Computed values

compound & symmetry & system & method & remark & result & measured \\
\hline
CdZrGeO$_5$ & C2/c & - & DFT (PBEsol) & - & hole eff. mass (directional harmonic avg.) 2.816 m0 & - \\
SrCuInSe$_3$ & P2$_1$/m & - & r2SCAN+D3(BJ) & - & computed band-gap energy 0.62 eV & - \\
V$_6$GaSb & Pm-3 & in the unit cell of V$_6$SnSb & SOGGA11 & - & density of states within about 0.2 eV of the Fermi energy 1.716 states/eV per atom & - \\
PdCl$_3$F & Cm & - & DFT (PBEsol) & - & atomic volume 19.5 Å³ per atom & - \\
tetragonal lanthanum orthovanadate & I4$_1$/amd & - & r2SCAN+D3(BJ) & - & relative permittivity ε$_r$ (electronic contribution, averaged over directions) 3.932; mean long-wavelength refractive index 1.983; extraordinary minus ordinary refractive index 0.203 & - \\
NbSe (niobium monoselenide) & P6$_3$/mmc & in the unit cell of NbS & PET-MAD-S 1.6 (machine-learned potential) & - & lowest Γ-point phonon frequency excluding acoustic modes (imaginary reported as negative) 177.9 cm^-1 & - \\
HfTiMnAu & P4mm & - & HSE06 hybrid DFT & - & computed band-gap energy 0.00 eV & - \\
Sb$_4$S$_5$Te & C2/m & - & DFT (PBEsol) & - & bulk elastic modulus 18 GPa & - \\
Ti$_2$Sn & P6$_3$/mmc & - & HSE06 hybrid DFT & - & atomic volume 17.9 Å³ per atom & volume = 17.81 Å³/atom (diffraction) \\
SbNO & Cc & - & rev-vdW-DF2 & - & computed band-gap energy 1.06 eV & - \\
NbV$_2$Al$_3$ & C2/m & - & DFT-LDA & - & atomic volume 14.4 Å³ per atom & - \\
NbTaWMo & Pmmm & - & r2SCAN meta-GGA & - & ΔH$_f$ -0.11 eV/atom & - \\
Heusler MnCo$_2$Sb & - & - & SevenNet-l3i5 (machine-learned potential) & without LO-TO splitting & highest phonon wavenumber at q = 0 (without LO–TO splitting) 213 cm^-1 & - \\
9R-BaRuO3 & R-3m & -3.6% uniaxial strain along [11-20] & r2SCAN meta-GGA & without LO-TO splitting & highest phonon wavenumber at q = 0 (without LO–TO splitting) 672 cm^-1 & unstrained BaRuO3 (9-layer polytype, R-3m): highest zone-centre phonon = 625 cm⁻¹ (single crystal, 300 K, Raman scattering) \\
Sr$_2$CaPbS$_4$ & P2/m & - & DFT-LDA & - & electron band mass 0.43 m0 & - \\
MgNb$_2$Ni$_3$ & P4/mmm & - & HSEsol & - & atomic volume 13.4 Å³ per atom & - \\
HfZrRh6 & P4/mmm & - & BEEF-vdW & - & computed band-gap energy 0.00 eV & - \\
Cd$_2$Hg$_3$S$_5$ & R3m & - & MACE-MPA-0 (machine-learned potential) & - & lowest Γ-point phonon frequency excluding acoustic modes (imaginary reported as negative) 20.01 cm^-1 & - \\
Ti$_2$MoGa & P4/mmm & - & DFT-LDA & - & density of states within about 0.2 eV of the Fermi energy 0.647 states/eV per atom; Fermi-surface average of v$_F$ 3.601 10⁵ m/s & - \\
L10 AuCu & P4/mmm & +2% uniaxial strain along [110] & HSEsol & doubtful: it relaxed to a cell whose proportions differ from the given one's by over 8% & density of states within about 0.2 eV of the Fermi energy 0.216 states/eV per atom; Fermi-surface average of v$_F$ 11.72 10⁵ m/s; strain-induced change in total energy 2.421 meV per atom; σ$_{uniaxial}$ (tensile > 0) 2.413 GPa & - \\
RuCo$_2$Al$_3$ & P4/mmm & - & PET-OMAD-S (machine-learned potential) & - & atomic volume 11.9 Å³ per atom & - \\
Hg$_3$BeSeTe$_3$ & Pmm2 & - & HSE06 hybrid DFT & - & lowest Γ-point phonon frequency excluding acoustic modes (imaginary reported as negative) 23.03 cm^-1 & - \\
VMo$_2$AlN$_4$ & P3m1 & - & AM05 & doubtful: it includes the strain energy of another functional's geometry & ΔH$_f$ -0.84 eV/atom & - \\
H & P63/mmc & - & r2SCAN meta-GGA & - & computed band-gap energy 8.73 eV & H2 (solid, P63/mmc): band gap = 15.0 eV (solid molecular hydrogen) \\
AlB2-type zirconium boride & P6/mmm & [0001], [1-100] shear strain component = +4.5% & HSE06 hybrid DFT & - & density of states within about 0.2 eV of the Fermi energy 0.084 states/eV per atom; strain-induced change in total energy 17.75 meV per atom; shear stress 12.41 GPa & - \\
Pd$_4$GeSi & P4/mmm & - & DFT (PBEsol) & - & theoretical density 9.325 g/cm³; mean nearest-neighbour distance 2.458 angstrom; cell length a 3.944 angstrom; unit-cell edge length c 6.026 angstrom; mean bond length between the Pd site and its 4 nearest neighbours 2.482 angstrom & - \\
ZrSeS$_4$ & P2/m & - & r2SCAN+D3(BJ) & - & lowest Γ-point phonon frequency excluding acoustic modes (imaginary reported as negative) -111.3 cm^-1 & - \\
AuAsTe$_4$ & C2/m & uniaxially strained by +0.75% along [100] & optB86b-vdW & - & density of states within about 0.2 eV of the Fermi energy 0.494 states/eV per atom & - \\
rock-salt lead monoselenide & - & -2.4% equibiaxial strain in (110) & DFT-LDA & - & strain-induced change in total energy 11.51 meV per atom; mean in-plane stress σ$_∥$ (positive = tensile) -2.892 GPa & - \\
BeCd$_3$Se$_4$ & P-43m & - & DFT (PBEsol) & - & average lattice thermal conductivity at room temperature 5.525 W/(m K); average lattice thermal conductivity of the isotopically pure crystal at room temperature 5.695 W/(m K) & - \\
Ca$_4$BiTe$_2$I & I4/mmm & - & r2SCAN meta-GGA & - & hole eff. mass (directional harmonic avg.) 0.460 m0 & - \\
TaMo$_2$N & C2/m & - & MACE-MPA-0 (machine-learned potential) & - & ΔH$_f$ -0.38 eV/atom & - \\